DFT results

| formula | space group | case | method | result | expt. |
|---|---|---|---|---|---|
| rhombohedral CaGeIn<sub>4</sub>S<sub>8</sub> | #160 | - | r2SCAN | lattice parameter a 7.876 Å; unit-cell edge length c 18.90 Å; crystal density 4.064 g cm⁻³; average nearest-neighbor distance ⟨d<sub>NN</sub>⟩ 2.553 Å | - |
| orthorhombic BrOV | #59 | - | r2SCAN+D3(BJ) | lattice parameter a 3.414 Å; cell parameter along the b axis 3.750 Å; unit-cell edge length c 8.414 Å; crystal density 4.527 g cm⁻³; average nearest-neighbor distance ⟨d<sub>NN</sub>⟩ 2.145 Å; average nearest-neighbor distance around V (CN = 4) 2.031 Å | a = 3.38, b = 3.775, c = 8.425 Å (diffraction, on the paper's own axes), density = 4.53 g/cm³ (X-ray density) |
| orthorhombic ordered Sc<sub>0.75</sub>Ga<sub>0.25</sub>N | #47 | ε<sub>biax</sub> = +1.6% in the (010) plane | r2SCAN | lattice parameter a 3.196 Å; cell parameter along the b axis 4.438 Å; unit-cell edge length c 6.345 Å; crystal density 4.809 g cm⁻³; average nearest-neighbor distance ⟨d<sub>NN</sub>⟩ 2.219 Å; d<sub>min</sub>(Sc–first shell) 2.219 Å | - |
| monoclinic HfSe<sub>2</sub>SnTe<sub>2</sub> | #12 | - | r2SCAN+D3(BJ) | lattice parameter a 6.748 Å; cell parameter along the b axis 3.892 Å; unit-cell edge length c 12.96 Å; crystal density 6.931 g cm⁻³; average nearest-neighbor distance ⟨d<sub>NN</sub>⟩ 2.800 Å; average nearest-neighbor distance around Hf (CN = 6) 2.868 Å | - |
| MoN | P63/mmc | +0.75% uniaxial strain along [0001] | r2SCAN | lattice parameter a 2.840 Å; unit-cell edge length c 11.48 Å; crystal density 9.108 g cm⁻³; average nearest-neighbor distance ⟨d<sub>NN</sub>⟩ 2.160 Å; d<sub>min</sub>(Mo–first shell) 2.140 Å; largest Mo–ligand distance in the first coordination shell 2.219 Å | unstrained MoN (hexagonal): density = 9.2 g/cm³ (298 K) |
| tetragonal RbNa<sub>2</sub>TaSe<sub>4</sub> (rubidium sodium tantalum selenide) | #121 | at a pressure of 8 GPa | r2SCAN | lattice parameter a 7.169 Å; unit-cell edge length c 7.773 Å; crystal density 5.223 g cm⁻³; average nearest-neighbor distance ⟨d<sub>NN</sub>⟩ 2.564 Å; d<sub>min</sub>(Na–first shell) 2.678 Å; largest Na–ligand distance in the first coordination shell 2.678 Å | - |
| chalcopyrite CuInSe<sub>2</sub> | - | - | r2SCAN | lattice parameter a 5.803 Å; unit-cell edge length c 11.67 Å; crystal density 5.683 g cm⁻³; average nearest-neighbor distance ⟨d<sub>NN</sub>⟩ 2.472 Å | a = 5.788, c = 11.604 Å (diffraction), density = 5.77 g/cm³ (chalcopyrite) |
| YSc2GaN4 | Cmmm | -1.6% biaxial strain in the (001) plane | r2SCAN | lattice parameter a 6.236 Å; cell parameter along the b axis 9.130 Å; unit-cell edge length c 3.236 Å; crystal density 5.490 g cm⁻³; average nearest-neighbor distance ⟨d<sub>NN</sub>⟩ 2.227 Å; d<sub>min</sub>(Ga–first shell) 2.170 Å | - |
| orthorhombic Cs<sub>3</sub>Au<sub>2</sub>I (cesium gold iodide) | #71 | - | HSE06 | lattice parameter a 5.356 Å; cell parameter along the b axis 7.620 Å; unit-cell edge length c 16.10 Å; crystal density 4.646 g cm⁻³; average nearest-neighbor distance ⟨d<sub>NN</sub>⟩ 3.748 Å; average nearest-neighbor distance around Cs (CN = 6) 3.799 Å | - |
| triclinic PoSe<sub>2</sub> | #2 | - | r2SCAN+D3(BJ) | lattice parameter a 4.050 Å; cell parameter along the b axis 4.488 Å; unit-cell edge length c 5.422 Å; crystal density 6.930 g cm⁻³; average nearest-neighbor distance ⟨d<sub>NN</sub>⟩ 2.585 Å; average Se nearest-neighbor distance 2.424 Å | - |
| monoclinic HKO | #4 | - | r2SCAN | lattice parameter a 3.922 Å; cell parameter along the b axis 3.966 Å; unit-cell edge length c 5.593 Å; crystal density 2.286 g cm⁻³; average nearest-neighbor distance ⟨d<sub>NN</sub>⟩ 1.538 Å; average nearest-neighbor distance around K (CN = 9) 2.748 Å | HKO (α, P21/m): density = 2.12 g/cm³ (298 K) |
| rhombohedral O<sub>6</sub>Sb<sub>2</sub>SnSr | #146 | - | PBEsol | lattice parameter a 6.016 Å; crystal density 5.343 g cm⁻³; average nearest-neighbor distance ⟨d<sub>NN</sub>⟩ 2.067 Å; d<sub>min</sub>(O–first shell) 2.007 Å; largest O–ligand distance in the first coordination shell 2.345 Å | - |
| BaCo2Cu | Cm | - | r2SCAN | lattice parameter a 7.084 Å; cell parameter along the b axis 4.090 Å; unit-cell edge length c 6.092 Å; crystal density 6.502 g cm⁻³; average nearest-neighbor distance ⟨d<sub>NN</sub>⟩ 2.566 Å; average nearest-neighbor distance around Co (CN = 6) 2.400 Å | - |
| monoclinic ordered MgSnP<sub>1.5</sub>As<sub>0.5</sub> | #5 | ε<sub>biax</sub> = +2.25% in the (001) plane | HSE06 | lattice parameter a 13.30 Å; cell parameter along the b axis 6.059 Å; unit-cell edge length c 5.855 Å; crystal density 3.594 g cm⁻³; average nearest-neighbor distance ⟨d<sub>NN</sub>⟩ 2.553 Å; d<sub>min</sub>(As–first shell) 2.605 Å | - |
| cubic NO<sub>2</sub> | #204 | at a pressure of 2 GPa | HSE06+D3 | lattice parameter a 7.492 Å; crystal density 2.180 g cm⁻³; average nearest-neighbor distance ⟨d<sub>NN</sub>⟩ 1.187 Å; d<sub>min</sub>(O–first shell) 1.187 Å; largest O–ligand distance in the first coordination shell 1.187 Å; relative change in volume ΔV/V<sub>0</sub> -12.52 % | NO2 (solid, Im-3) at ambient pressure: density = 1.979 g/cm³ (78 K); NO2 (Im-3) at ambient pressure: a = 7.694 Å (single crystal, 20 K, single-crystal neutron diffraction) |
| tetragonal ordered PbSe<sub>0.5</sub>Te<sub>0.5</sub> | #129 | ε<sub>biax</sub> = +2.4% in the (001) plane | HSE06 | lattice parameter a 4.604 Å; unit-cell edge length c 12.66 Å; crystal density 7.688 g cm⁻³; average nearest-neighbor distance ⟨d<sub>NN</sub>⟩ 3.100 Å; d<sub>min</sub>(Te–first shell) 3.241 Å; largest Te–ligand distance in the first coordination shell 3.299 Å | - |